Computed values

* Pb<sub>2</sub>S<sub>4</sub>SeZn<sub>3</sub> (No. 119): SevenNet-l3i5+D3(BJ) (machine-learned potential) (remark: without LO-TO splitting) highest zone-center phonon frequency 292 cm⁻¹
* Mn<sub>3</sub>STe<sub>2</sub> (No. 44): PET-OMat-S (machine-learned potential) (remark: not the ground state; without LO-TO splitting) highest zone-center phonon frequency 264 cm⁻¹
* CoNi<sub>2</sub>Si<sub>4</sub>W<sub>2</sub> (No. 156): PET-OMat-S (machine-learned potential) (remark: without LO-TO splitting) highest zone-center phonon frequency 365 cm⁻¹
* Li<sub>3</sub>PO<sub>4</sub> (lithium phosphate) (No. 62): PET-OMAD-S (machine-learned potential) (remark: without LO-TO splitting) highest zone-center phonon frequency 1113 cm⁻¹ [experiment: highest zone-centre phonon 1153 cm⁻¹ (powder, infrared absorption)]
* HfTa (No. 221), -2.25% (001) biaxial strain, out-of-plane dimension fixed: r2SCAN (remark: without LO-TO splitting) highest zone-center phonon frequency 152 cm⁻¹
* KTe<sub>2</sub>Zr (No. 160): PET-OMat-S (machine-learned potential) (remark: without LO-TO splitting) highest zone-center phonon frequency 205 cm⁻¹
* Pb5ZnS2Te4 (Cm): PET-OMat-S (machine-learned potential) (remark: without LO-TO splitting) highest zone-center phonon frequency 246 cm⁻¹
* CoSiTa (No. 216): PBEsol (remark: without LO-TO splitting) highest zone-center phonon frequency 342 cm⁻¹
* HfKS<sub>2</sub> (No. 166): PBEsol (remark: without LO-TO splitting) highest zone-center phonon frequency 334 cm⁻¹
* Cu<sub>5</sub>Pt<sub>3</sub> (No. 65): EAM (force field) (remark: without LO-TO splitting) highest zone-center phonon frequency 254 cm⁻¹
* Ta<sub>2</sub>V<sub>3</sub>W (No. 166): PET-OMAD-S (machine-learned potential) (remark: without LO-TO splitting) highest zone-center phonon frequency 394 cm⁻¹
* CoIr<sub>2</sub>NiSi<sub>2</sub> (No. 156): PET-OMat-S (machine-learned potential) (remark: without LO-TO splitting) highest zone-center phonon frequency 368 cm⁻¹
* BiOPS<sub>2</sub> (No. 129): MACE-MPA-0+D3(BJ) (machine-learned potential) (remark: without LO-TO splitting) highest zone-center phonon frequency 563 cm⁻¹
* Au<sub>6</sub>CdPb (No. 25): PET-OMat-S (machine-learned potential) (remark: doubtful: it relaxed to a cell whose proportions differ from the given one's by over 8%; without LO-TO splitting) highest zone-center phonon frequency 130 cm⁻¹
* AgSiY (No. 194): r2SCAN (remark: without LO-TO splitting) highest zone-center phonon frequency 307 cm⁻¹
* Mo<sub>3</sub>N<sub>5</sub>Nb<sub>2</sub> (No. 187): PET-OMat-S (machine-learned potential) (remark: without LO-TO splitting) highest zone-center phonon frequency 593 cm⁻¹
* ordered In<sub>0.25</sub>Al<sub>0.75</sub>P (No. 38), under biaxial strain of +2% in the (100) plane: PBEsol (remark: without LO-TO splitting) highest zone-center phonon frequency 410 cm⁻¹
* Hg2MgZn3S6 (Pm): PET-OMat-S (machine-learned potential) (remark: without LO-TO splitting) highest zone-center phonon frequency 345 cm⁻¹
* ordered OsAl<sub>1.5</sub>Ga<sub>0.5</sub> (No. 5): PET-OMat-S (machine-learned potential) (remark: without LO-TO splitting) highest zone-center phonon frequency 442 cm⁻¹
* Au<sub>2</sub>In<sub>2</sub>NiPd<sub>3</sub> (No. 38): MACE-MPA-0 (machine-learned potential) (remark: without LO-TO splitting) highest zone-center phonon frequency 171 cm⁻¹
* SbAl7As8 (Pmm2): PBEsol (remark: without LO-TO splitting) highest zone-center phonon frequency 376 cm⁻¹
* HfIr<sub>6</sub>Sn (No. 123): PET-OMat-S (machine-learned potential) (remark: without LO-TO splitting) highest zone-center phonon frequency 178 cm⁻¹
* Ni<sub>5</sub>PdPtRu (No. 123): PET-OMat-S (machine-learned potential) (remark: without LO-TO splitting) highest zone-center phonon frequency 254 cm⁻¹
* antiperovskite Ba<sub>3</sub>OSn: WC (remark: without LO-TO splitting) highest zone-center phonon frequency 185 cm⁻¹
* YRhH6 (R-3m): SevenNet-0 (machine-learned potential) (remark: without LO-TO splitting) highest zone-center phonon frequency 1789 cm⁻¹
* AgCuInY (No. 216): PET-OMat-S (machine-learned potential) (remark: without LO-TO splitting) highest zone-center phonon frequency 163 cm⁻¹
* CaRh<sub>2</sub>Sn<sub>7</sub> (No. 139): PBEsol (remark: without LO-TO splitting) highest zone-center phonon frequency 189 cm⁻¹
* Zr4Al (I4/mmm): PET-OMat-S (machine-learned potential) (remark: without LO-TO splitting) highest zone-center phonon frequency 270 cm⁻¹
* CoNiPd<sub>2</sub> (No. 139): LDA (remark: without LO-TO splitting) highest zone-center phonon frequency 256 cm⁻¹
* Au<sub>2</sub>CuSn (No. 225), under an applied pressure of 2 GPa: PET-OMat-S (machine-learned potential) (remark: without LO-TO splitting) highest zone-center phonon frequency 121 cm⁻¹
* As<sub>6</sub>Ba<sub>4</sub>BiLi<sub>8</sub>Sn (No. 121): PET-OMat-S (machine-learned potential) (remark: without LO-TO splitting) highest zone-center phonon frequency 386 cm⁻¹
* HfZrSi2 (P4/mmm): r2SCAN (remark: without LO-TO splitting) highest zone-center phonon frequency 355 cm⁻¹